{"compound": "Pd2Cd2Al", "space_group": "I4/mmm", "method": "r²SCAN", "total magnetic moment per atom [Bohr magnetons per atom]": 0.0}
{"compound": "SrZr2Ga2O", "space_group": "Pmmn", "method": "r²SCAN", "total magnetic moment per atom [Bohr magnetons per atom]": 0.0}
{"compound": "Heusler Co2ZrSn", "method": "r²SCAN", "total magnetic moment per atom [Bohr magnetons per atom]": 0.5, "experimental value": "saturation moment per atom 0.45 μB (polycrystal, SQUID magnetometry)"}
{"compound": "Zn2InTaO6", "space_group": "R3", "method": "HSE", "total magnetic moment per atom [Bohr magnetons per atom]": 0.0}
{"compound": "LiMgAl4V6O16", "space_group": "C2221", "method": "r²SCAN", "total magnetic moment per atom [Bohr magnetons per atom]": 0.0}
{"compound": "Fe2Ir3", "space_group": "R-3m", "method": "r²SCAN", "total magnetic moment per atom [Bohr magnetons per atom]": 0.0}
{"compound": "YHf2Au7", "space_group": "P4/mmm", "method": "r²SCAN", "total magnetic moment per atom [Bohr magnetons per atom]": 0.0}
{"compound": "BeHfTe", "space_group": "P4/nmm", "method": "r2SCAN+rVV10", "total magnetic moment per atom [Bohr magnetons per atom]": 0.0}
{"compound": "Hf3Tl2C2", "space_group": "C2/m", "method": "r²SCAN", "total magnetic moment per atom [Bohr magnetons per atom]": 0.0}
{"compound": "KIr3O6", "space_group": "P63/m", "method": "r²SCAN", "remark": "the magnetic order is undecided", "total magnetic moment per atom [Bohr magnetons per atom]": 0.1}
{"compound": "Pt4Ga3I", "space_group": "P4/mmm", "method": "r2SCAN+rVV10", "total magnetic moment per atom [Bohr magnetons per atom]": 0.0}
{"compound": "RaSnO3", "space_group": "P6_3/mmc", "method": "r2SCAN+rVV10", "total magnetic moment per atom [Bohr magnetons per atom]": 0.0}
{"compound": "Lu15In4HfN20H", "space_group": "R3m", "method": "r²SCAN", "total magnetic moment per atom [Bohr magnetons per atom]": 0.0}
{"compound": "Pu4Ge3", "space_group": "I-43d", "method": "r²SCAN", "total magnetic moment per atom [Bohr magnetons per atom]": 2.9}
{"compound": "CsAgI2", "space_group": "P4/nmm", "method": "r2SCAN+rVV10", "total magnetic moment per atom [Bohr magnetons per atom]": 0.0}
{"compound": "EuHg6P16Se", "space_group": "P1", "method": "r2SCAN+rVV10", "remark": "the magnetic order is undecided", "total magnetic moment per atom [Bohr magnetons per atom]": 0.3}
{"compound": "FeNi2Rh", "space_group": "P4/mmm", "method": "r²SCAN", "total magnetic moment per atom [Bohr magnetons per atom]": 1.4}
{"compound": "Ga3AsS3", "space_group": "Pc", "method": "r2SCAN+rVV10", "total magnetic moment per atom [Bohr magnetons per atom]": 0.0}
{"compound": "Ca3Sn2O7", "space_group": "Cmc2_1", "method": "r2SCAN+rVV10", "total magnetic moment per atom [Bohr magnetons per atom]": 0.0}
{"compound": "Y23Ir20", "space_group": "P-3m1", "method": "r²SCAN", "total magnetic moment per atom [Bohr magnetons per atom]": 0.0}
{"compound": "Ti4Au4N3", "space_group": "P4/mmm", "method": "r²SCAN", "remark": "the magnetic order is undecided", "total magnetic moment per atom [Bohr magnetons per atom]": 0.0}
{"compound": "LaB2C", "space_group": "Pbam", "method": "r²SCAN", "total magnetic moment per atom [Bohr magnetons per atom]": 0.0}
{"compound": "Cs2Bi4O11", "space_group": "C2/m", "method": "r²SCAN", "total magnetic moment per atom [Bohr magnetons per atom]": 0.0}
{"compound": "GaSbTe2", "space_group": "Pnma", "method": "r2SCAN+rVV10", "total magnetic moment per atom [Bohr magnetons per atom]": 0.0}
{"compound": "Si2O3", "space_group": "R32", "method": "r2SCAN+rVV10", "total magnetic moment per atom [Bohr magnetons per atom]": 0.0}
{"compound": "Fe5Al4Si", "space_group": "P4/mmm", "method": "r²SCAN", "total magnetic moment per atom [Bohr magnetons per atom]": 0.3}
{"compound": "Ru4SeS7", "space_group": "R3", "method": "r²SCAN", "total magnetic moment per atom [Bohr magnetons per atom]": 0.0}
{"compound": "AgAu6Sc7O14", "space_group": "P6_3/m", "method": "r²SCAN", "total magnetic moment per atom [Bohr magnetons per atom]": 0.0}
{"compound": "GaTaO4", "space_group": "P21212", "method": "r²SCAN", "total magnetic moment per atom [Bohr magnetons per atom]": 0.0}
{"compound": "Pb2Hf5N4", "space_group": "R-3m", "method": "r²SCAN", "total magnetic moment per atom [Bohr magnetons per atom]": 0.0}
{"compound": "YCuTh2O5S", "space_group": "P4/nmm", "method": "r²SCAN", "total magnetic moment per atom [Bohr magnetons per atom]": 0.0}
{"compound": "Pt3InGe5", "space_group": "Imm2", "method": "r²SCAN", "total magnetic moment per atom [Bohr magnetons per atom]": 0.0}